DFT results

- hexagonal cadmium selenide: PET-OMat-S (machine-learned potential) average volume per atom 29.9 Å³ per atom [experiment: volume 28.05 Å³/atom (diffraction)]
- NaCl-type strontium oxide: DFT (PBEsol) average volume per atom 16.9 Å³ per atom [experiment: volume 14.99 Å³/atom (diffraction)]
- sulvanite-type copper vanadium selenide: DFT (PBEsol) average volume per atom 21.0 Å³ per atom
- rock-salt ZrN (Fm-3m), at 10 GPa: optB88-vdW average volume per atom 11.7 Å³ per atom [experiment: ZrN (Fm-3m) at ambient pressure: volume 11.99 Å³/atom (diffraction)]
- cubic barium fluoride, under 5 GPa: DFT (PBE) average volume per atom 19.4 Å³ per atom [experiment: BaF2 (Fm-3m) at ambient pressure: volume 19.86 Å³/atom (diffraction)]
- cubic InAl (Fd-3m): PET-OMat-S (machine-learned potential) average volume per atom 22.6 Å³ per atom
- rhombohedral ZrSiC$_2$ (R3m): SevenNet-l3i5 (machine-learned potential) average volume per atom 13.9 Å³ per atom
- orthorhombic Ga (gallium) (Cmce), under uniaxial strain of +0.5% in the [100] direction: DFT (PBEsol) average volume per atom 19.1 Å³ per atom [experiment: unstrained Ga (Cmce): volume 19.47 Å³/atom (diffraction)]
- α-copper gallium oxide: PET-OMat-S (machine-learned potential) average volume per atom 11.4 Å³ per atom [experiment: volume 11.32 Å³/atom (diffraction)]
- rhombohedral LiAsCl$_6$ (R-3): r2SCAN meta-GGA average volume per atom 22.6 Å³ per atom
- α-molybdenum diboride (P6/mmm), under 10 GPa: PET-OMAD-S (machine-learned potential) average volume per atom 8.3 Å³ per atom [experiment: MoB2 (P6/mmm) at ambient pressure: volume 8.36 Å³/atom (diffraction)]
- trigonal BaAlGeH (P3m1), +1% (0001) biaxial strain: DFT (PBEsol) average volume per atom 21.0 Å³ per atom [experiment: unstrained BaAlGeH (P3m1): volume 21.32 Å³/atom (300 K, diffraction)]
- TiCu2Al (Fm-3m), at 4 GPa: DFT (PBEsol) average volume per atom 12.9 Å³ per atom [experiment: TiCu2Al (Fm-3m) at ambient pressure: volume 13.66 Å³/atom (diffraction)]
- TaWMoN3 (P3m1): SevenNet-0 (machine-learned potential) average volume per atom 10.6 Å³ per atom
- LiF (Fm-3m), at 20 GPa: DFT (PBEsol) average volume per atom 6.7 Å³ per atom [experiment: LiF (Fm-3m) at ambient pressure: volume 8.17 Å³/atom (diffraction)]
- Zn3HgTe4 (P-43m): DFT (PBEsol) average volume per atom 29.5 Å³ per atom
- rutile MgF2 (P42/mnm), at 6 GPa: DFT (PBEsol) average volume per atom 10.4 Å³ per atom [experiment: MgF2 (P42/mnm) at ambient pressure: volume 10.87 Å³/atom (diffraction)]
- hexagonal Sc$_2$Si (P6$_3$/mmc): DFT (PBEsol) average volume per atom 18.4 Å³ per atom
- wurtzite ZnS (P63mc), +1.5% biaxial strain in the (0001) plane: Stillinger-Weber (force field) average volume per atom 20.0 Å³ per atom [experiment: unstrained ZnS (P63mc): volume 19.81 Å³/atom (diffraction)]
- Ta2VMoC2 (P3m1): r2SCAN meta-GGA average volume per atom 12.7 Å³ per atom
- 2H-silicon carbide, under 20 GPa: MEAM (force field) average volume per atom 9.6 Å³ per atom [experiment: SiC (P63mc) at ambient pressure: volume 10.34 Å³/atom (diffraction)]
- HgF2 (Fm-3m): DFT (PBEsol) average volume per atom 14.2 Å³ per atom [experiment: volume 14.17 Å³/atom (diffraction)]
- hexagonal close-packed titanium: EAM (force field) average volume per atom 17.9 Å³ per atom [experiment: volume 17.64 Å³/atom (diffraction)]
- fcc platinum: DFT (PBE) average volume per atom 15.6 Å³ per atom [experiment: volume 15.08 Å³/atom (diffraction)]